Simulation summary

HfVTc (Imma)
functional: r2SCAN
cell volume per atom: 16.4 Å³/atom

MgCr2O4 (Fd-3m)
functional: r²SCAN+U
compression modulus: 187 GPa
observed: bulk modulus 182.5 GPa (normal spinel, literature compression study)

cubic SrVO3 (Pm-3m), (100) surface
functional: r2SCAN
non-dissociative H<sub>2</sub> adsorption energy with the r2SCAN functional: -0.11 eV

Fe<sub>2</sub>Ni<sub>5</sub>Ga(110) surface (No. 69)
functional: r2SCAN
vacuum work function: 4.93 eV

L12 FePt3 (Pm-3m)
functional: r2SCAN
G-modulus: 96 GPa
Young's modulus: 255 GPa

V<sub>6</sub>SnAs (No. 200)
functional: r2SCAN
cell volume per atom: 14.0 Å³/atom

normal spinel CoGa<sub>2</sub>O<sub>4</sub>
functional: r²SCAN+U
cell volume per atom: 10.4 Å³/atom

WTc<sub>2</sub>Si (No. 225)
functional: r2SCAN
net magnetic moment μ: 0.00 μB per atom

Ag<sub>8</sub>Al<sub>8</sub>OS<sub>15</sub> (No. 5), no spin
functional: r2SCAN
mass per unit volume: 3.92 g cm⁻³
cohesive energy per atom: 4.06 eV per atom

ScNiAl (P-62m)
functional: r2SCAN
computed energy gap: 0.00 eV

Cd5Te4Se (P3m1)
functional: HSE06
computed minimum direct band gap: 1.17 eV
observed: Cd5Te4Se (alloy, F-43m): band gap 1.43 eV (photoluminescence)

Cd<sub>4</sub>ZnSe<sub>5</sub> (No. 160)
functional: r²SCAN+rVV10
mass per unit volume: 5.56 g cm⁻³
energy above the lowest-energy combination of other phases: 18 meV per atom
cohesive energy per atom: 2.78 eV per atom

ZrMo<sub>2</sub>Al<sub>4</sub>(112) surface (No. 139)
functional: r2SCAN
vacuum work function: 4.37 eV

CaHoCd4 (Immm)
functional: r2SCAN
G-modulus: 30 GPa
Young's modulus: 76 GPa

wolframite-type ZnWO<sub>4</sub>
functional: r2SCAN
mass per unit volume: 7.90 g cm⁻³
energy above the lowest-energy combination of other phases: -55 meV per atom
cohesive energy per atom: 5.59 eV per atom
observed: density 7.872 g/cm³ (sanmartinite, X-ray density)

Ti<sub>4</sub>CN<sub>3</sub> (No. 221), dilute Sc impurity
functional: r2SCAN
E<sub>sol</sub>(Sc): -2.59 eV
solution energy of Sc at the solubility limit: 0.00 eV
ΔV per Sc atom: 3.2 Å^3

ScSeS (No. 2)
functional: HSE06
computed minimum direct band gap: 1.86 eV

HgCdTe<sub>2</sub> (No. 160)
functional: r²SCAN+rVV10
net magnetic moment μ: 0.00 μB per atom

Sr<sub>3</sub>Ir (No. 148)
functional: r²SCAN+rVV10
G-modulus: 6 GPa
Young's modulus: 16 GPa

Cd<sub>15</sub>Be<sub>8</sub>AuO<sub>24</sub> (No. 1)
functional: r2SCAN
G-modulus: 41 GPa
Young's modulus: 111 GPa

Sc<sub>2</sub>Ni<sub>3</sub>P<sub>4</sub>(103) surface (No. 115)
functional: r2SCAN
remark: on the NiP side of (103), next to P and Sc
r²SCAN co-adsorption energy of adjacent H<sub>2</sub> fragments: -0.71 eV

Ag<sub>16</sub>HfSn<sub>7</sub>Te<sub>16</sub>Se<sub>8</sub> (No. 6)
functional: r²SCAN+rVV10
net magnetic moment μ: 0.00 μB per atom

NbIn<sub>31</sub>Sn<sub>16</sub>S<sub>16</sub> (No. 1), no spin
functional: r²SCAN+rVV10
cell volume per atom: 30.2 Å³/atom

HfNb<sub>2</sub>Mo(112) surface (No. 71)
functional: RPA, on RPBE's structures
CO adsorption energy (RPA): -2.21 eV